DFT results

Sn3Si5 in R3m, No. 160; GFN1-xTB (tight binding) (remark: without LO-TO splitting); highest phonon wavenumber at q = 0 (without LO–TO splitting): 492 cm^-1
Sn3Ge5 in Cm; GGA-PBE; formation enthalpy: 0.06 eV per atom
B2 ScAl in Pm-3m, No. 221, (111)-plane biaxial strain: +4.5%, cell clamped out of plane; PET-OMAD-S (machine-learned potential); strain energy: 43.19 meV per atom; mean in-plane stress (negative in compression): 7.397 GPa
ZrMoSe2Te2, nanosheet; GGA-PBE (remark: doubtful); work function φ: 4.58 eV
CuInTe2 in I-42d, No. 122; PET-OMAD-S (machine-learned potential); volume per atom: 29.7 A^3/atom [experimental value: volume 29.33 Å³/atom (diffraction)]
InGaS2 in P-6m2, No. 187; optB88-vdW; volume per atom: 24.6 A^3/atom
PdNi3Si8 in Cmmm, No. 65; PET-OMat-S (machine-learned potential); VRH shear modulus G: 22.76 GPa; Hill-averaged Young's modulus: 64.69 GPa
MgZnPI in P3m1, No. 156, (0001)-plane biaxial strain: +0.8%; LDA; calculated energy gap: 0.66 eV
Mg2Si in Fm-3m, No. 225; LDA; bulk modulus B_0: 59 GPa [experimental value: bulk modulus 55 GPa]
Zn2Bi in P6/mmm, No. 191; LDA; near-Fermi-level density of states (DOS, window half-width ≈ 0.2 eV): 0.421 states/eV per atom; mean Fermi speed: 11.24 10⁵ m/s
Mg2PbSbBr3 in P4/mmm, No. 123; PET-OMat-S (machine-learned potential); volume per atom: 30.8 A^3/atom
HfTi2NbSi4 in Pmmm, No. 47, (001)-plane biaxial strain: -1.2%; r²SCAN; near-Fermi-level density of states (DOS, window half-width ≈ 0.2 eV): 0.537 states/eV per atom; strain energy: 2.473 meV per atom; mean in-plane stress (negative in compression): -2.068 GPa
TaNb3CN3 in Pmm2, No. 25, +1% strain applied along the [001] axis; PET-OMAD-S (machine-learned potential); volume per atom: 10.9 A^3/atom
GeSn3C6 in Cm, No. 8; PET-MAD-S 1.6 (machine-learned potential) (remark: without LO-TO splitting); highest phonon wavenumber at q = 0 (without LO–TO splitting): 1261 cm^-1
LiGeSi in R3m, No. 160; GGA-PBE; volume per atom: 19.2 A^3/atom
SnGeTi2O8 in Pmmm, No. 47; GGA-PBE; CBM effective mass: 0.48 m0
α-BeCl2, (100)-plane biaxial strain: +2%; HSE; calculated energy gap: 7.92 eV
Pt2SSe3, nanosheet, +1.2% in-plane biaxial strain; PET-OMat-S (machine-learned potential); strain energy: 2.930 meV per atom; mean in-plane stress (σ_xx + σ_yy)/2 (negative in compression): 0.971 N/m
La2MnAlO6 in P4/mmm, No. 123, pressurized to 5 GPa; GGA-PBE; volume per atom: 11.2 A^3/atom
SnSi3C4 in Cm, No. 8; PET-OMAD-S (machine-learned potential); volume per atom: 11.6 A^3/atom
CoNi2Cu2 in R-3m; PET-OMat-S (machine-learned potential) (remark: without LO-TO splitting); highest phonon wavenumber at q = 0 (without LO–TO splitting): 283 cm^-1
MoWO6 in P4mm, No. 99, -1.5% strain applied along the [100] axis; GGA-PBEsol; lattice parameter c: 4.003 Å; ρ_calc: 5.628 g/cm³; average nearest-neighbour interatomic distance: 1.802 Å; maximum distance from O to its first-shell neighbors: 1.891 Å; average transverse strain: 0.556 %
Cu2FeSnS4 in Fmm2; PET-OMat-S (machine-learned potential); formation enthalpy: -0.34 eV per atom [experimental value: Cu2FeSnS4 (I-42m): formation enthalpy -417.3 kJ/mol (298.15 K, calorimetry of reaction from binary sulfides)]
Sr3FeV2O9 in P-3m1; PBE+U; volume per atom: 12.0 A^3/atom
PbZnSeTe in P3m1, on the lattice of PbCdSeTe; PBE0@PBE; calculated energy gap: 1.61 eV
Ag4HfSe2S2 in P-421m; SevenNet-0 (machine-learned potential) (remark: without LO-TO splitting); highest phonon wavenumber at q = 0 (without LO–TO splitting): 340 cm^-1
Ga2AlAs3 in Imm2, No. 44, (001)-plane biaxial strain: +1.6%, cell clamped out of plane; GFN1-xTB (tight binding); strain energy: 4.426 meV per atom; mean in-plane stress (negative in compression): 1.816 GPa
Mn3GaP in Pm-3m, No. 221; HSE03 (remark: not the ground state); calculated energy gap: 0.00 eV
Cs2PtH6 in Fm-3m, No. 225; vdW-DF; volume per atom: 21.0 A^3/atom
IrPtSi2 in P21/m, No. 11; LDA; near-Fermi-level density of states (DOS, window half-width ≈ 0.2 eV): 0.134 states/eV per atom
Ca2ScNbO6 in P4/mmm, No. 123; vdW-DF-cx (remark: doubtful: it includes the strain energy of another functional's geometry); formation enthalpy: -3.28 eV per atom
Hg2AsCl in P3m1, No. 156, fixed Cd2AsCl cell; GGA-PBEsol (remark: doubtful); mean Fermi speed: 3.860 10⁵ m/s